Computed values

kesterite SnZnCu2Se4 (#82), at 1.5 GPa | HISS+SOC | calculated smallest direct gap: 1.141 eV [measured: SnZnCu2Se4 (I-4) at ambient pressure: band gap 1.0 eV]
MgSrO2 (#129) | DFT-LDA | calculated smallest direct gap: 3.447 eV
hexagonal delafossite CuScO2, -1% uniaxial strain along [1-100] | DFT (PBEsol) | calculated smallest direct gap: 2.314 eV [measured: unstrained CuScO2 (3-layer polytype, R-3m): optical gap 3.88 eV (powder, UV-vis absorption spectra)]
ordered Ge0.5Si0.5C (#187), +1% uniaxial strain along [11-20] | M11 | calculated smallest direct gap: 6.677 eV
ReSTe (#216) | HSE06 hybrid DFT | calculated smallest direct gap: 1.143 eV
TlPF6 (#148) | r2SCAN meta-GGA (remark: doubtful: two programs disagree under PBEsol) | calculated smallest direct gap: 6.688 eV
K3F2Cl (P-3m1) | HSE06 hybrid DFT | calculated smallest direct gap: 6.178 eV
AgNaBeSiSe4 (#82), -0.8% uniaxial strain along [110] | RS-DDH | calculated smallest direct gap: 2.866 eV
ordered Mg0.4Zn0.6S0.2Se0.8 (#160), -0.8% biaxial strain in the (10-10) plane | LDA+U | calculated smallest direct gap: 1.559 eV
ordered Mg0.25Cd0.5Hg0.25S (#156) | HISS+SOC | calculated smallest direct gap: 2.186 eV | directionally averaged hole effective mass (harmonic mean): 0.437 mₑ
PtCaO3 (#63) | GW (G0W0 from r2SCAN) | calculated smallest direct gap: 3.029 eV
In2CuAuTe4 (#121) | HISS | calculated smallest direct gap: 0.808 eV | directionally averaged hole effective mass (harmonic mean): 0.167 mₑ
Ga2Ge2O7 (#12) | B3LYP+SOC | calculated smallest direct gap: 4.833 eV
ScRbGeCl6 (#149), -0.75% biaxial strain in the (10-10) plane | GAM | calculated smallest direct gap: 3.223 eV
CdCsAs (#129) | HSE06 hybrid DFT | calculated smallest direct gap: 0.905 eV
CdRbP (#194), on the lattice of KCdP | r2SCAN50 | calculated smallest direct gap: 3.458 eV
Cs2KAlH6 (Fm-3m) | DD-RSH-CAM | calculated smallest direct gap: 5.468 eV
Mg2GeZn2O5 (R3m) | BEEF-vdW | calculated smallest direct gap: 1.261 eV
cubic perovskite MgCsCl3, at 2 GPa | DD-RSH-CAM | calculated smallest direct gap: 7.673 eV [measured: MgCsCl3 (P63/mmc) at ambient pressure: band gap 8.5 eV]
CdBi2Te2Se2 (C2) | HSE12 | calculated smallest direct gap: 1.380 eV
AgNaF2 (#11), -1% uniaxial strain along [100] | evGW@r2SCAN | calculated smallest direct gap: 4.882 eV
K2H2Se (#15), on the lattice of K2H2Te | DD-RSH-CAM | calculated smallest direct gap: 5.097 eV
NaAgF6 (R-3), +2% uniaxial strain along [1-100] | HSE06 hybrid DFT | calculated smallest direct gap: 3.610 eV
BaSnTe2 (R-3m) | GW (G0W0 from r2SCAN) | calculated smallest direct gap: 1.879 eV
Mn2GeSe4 (#65), on the lattice of Mn2SnSe4 | HISS (remark: doubtful) | calculated smallest direct gap: 1.289 eV
CdTl2F4 (#139) | HSE06 hybrid DFT | calculated smallest direct gap: 4.929 eV
AlSiCN (#156) | WC | calculated smallest direct gap: 4.105 eV
InCuSiS4 (#82), +0.5% biaxial strain in the (001) plane | HSE06 hybrid DFT | calculated smallest direct gap: 2.821 eV
AlB3N4 (#215), -1.5% uniaxial strain along [110] | DD-RSH-CAM | calculated smallest direct gap: 5.684 eV
BiScO3 (#9), -3% biaxial strain in the (001) plane | GAM | calculated smallest direct gap: 2.841 eV
SnIn2ZnO6 (#146), +2.4% uniaxial strain along [0001] | HSE06 hybrid DFT | calculated smallest direct gap: 2.924 eV
ordered Ge0.25Si0.75 (#63) | MS2 | calculated smallest direct gap: 1.027 eV